At the DFT (PBEsol) level, zinc(II) sulfide (#160) (keeping the ZnSe lattice) shows a static relative permittivity of 11.6. As measured, unstrained ZnS (F-43m) has a static permittivity of 8.9 (300 K, oscillator fit to infrared reflectivity).